Simulation summary

formula  space group  case  method  computed lowest direct band-gap energy E_dir [eV]  expt.
GeSiO4  I41md  +1% uniaxial strain along [110], other dimensions held  HSE06@PBE  4.880  -
MgSn5O6  P4mm  -  HSE06@PBE  2.134  -
Ge2SeS  Pmc21  +2.4% biaxial strain in the (001) plane, other dimensions held  HSE06@PBE  1.877  unstrained Ge2SeS (alloy, Pnma): smallest direct gap = 1.38 eV (polarised absorption and photoreflectance)
Ca2OS  P-4m2  -  rev-vdW-DF2  2.365  -
H3 Mg3 N1  Pm-3m  -  LDA  3.456  -
tetragonal PbTiO3  P4mm  ε_biax = +3.6% in the (100) plane  HSE06  3.789  -
Hf2 O6 Ti1  Immm  under an applied pressure of 4 GPa  GGA-PBE  1.725  -
cubic Rb2AgSbCl6  -  +2.4% biaxial (111) strain at constant perpendicular cell length  r2SCAN+D3(BJ)  2.660  -